Simulation summary

Al3Ga3P5As (P3m1) / GFN1-xTB (tight binding) (remark: without LO-TO splitting) / top optical phonon: 401 cm⁻¹
cubic ZrSrO3 / SCAN (remark: without LO-TO splitting) / top optical phonon: 585 cm⁻¹
In4SbAs3 (P-43m), ε_biax = +3% in the (001) plane / DFT (PBEsol) (remark: without LO-TO splitting) / top optical phonon: 197 cm⁻¹
NiSi (Pmmn) / MACE-MPA-0 (machine-learned potential) (remark: doubtful: it relaxed to a cell whose proportions differ from the given one's by over 8%; without LO-TO splitting) / top optical phonon: 346 cm⁻¹ [experiment: NiSi (Pnma): highest zone-centre phonon 398 cm⁻¹ (film, Raman scattering at room temperature)]
Ga2TeSe, nanosheet, uniaxially strained by -1% along a shortest lattice vector / DFT (PBE) (remark: without LO-TO splitting) / top optical phonon: 280 cm⁻¹
ScAlO3 (R3c), +1.5% biaxial strain in the (0001) plane / rigid-ion Morse (force field) (remark: without LO-TO splitting) / top optical phonon: 809 cm⁻¹
zinc-blende GaN (F-43m) / DFT (PBE) (remark: without LO-TO splitting) / top optical phonon: 517 cm⁻¹ [experiment: highest zone-centre phonon 552 cm⁻¹]
LiAuSe (P63/mmc) / DFT (PBEsol) (remark: without LO-TO splitting) / top optical phonon: 226 cm⁻¹
TiSiC2 (P3m1), uniaxial strain ∥ [0001]: -3%, transverse dimensions constant / DFT (PBE) (remark: without LO-TO splitting) / top optical phonon: 824 cm⁻¹
Ga3InAs4 (Amm2), ε_biax = +1.5% in the (001) plane / SevenNet-0 (machine-learned potential) (remark: without LO-TO splitting) / top optical phonon: 214 cm⁻¹
MgTe3 (P-421m) / DFT (PBE) (remark: without LO-TO splitting) / top optical phonon: 229 cm⁻¹
AlGa2Sc3N6 (Cm) / SevenNet-l3i5+D3(BJ) (machine-learned potential) (remark: without LO-TO splitting) / top optical phonon: 717 cm⁻¹
tetragonal GeO2 / DFT (PBE) (remark: without LO-TO splitting) / top optical phonon: 786 cm⁻¹ [experiment: highest zone-centre phonon 873 cm⁻¹ (rutile-type, 300 K, micro-Raman spectroscopy)]
TaSbO5 (Pm) / DFT (LDA) (remark: without LO-TO splitting) / top optical phonon: 904 cm⁻¹
ZnPbSeTe (P3m1) / PET-OMAD-S (machine-learned potential) (remark: without LO-TO splitting) / top optical phonon: 202 cm⁻¹
delta′-NbN (P63/mmc), ε_biax = +1.6% in the (0001) plane / MACE-MPA-0 (machine-learned potential) (remark: without LO-TO splitting) / top optical phonon: 619 cm⁻¹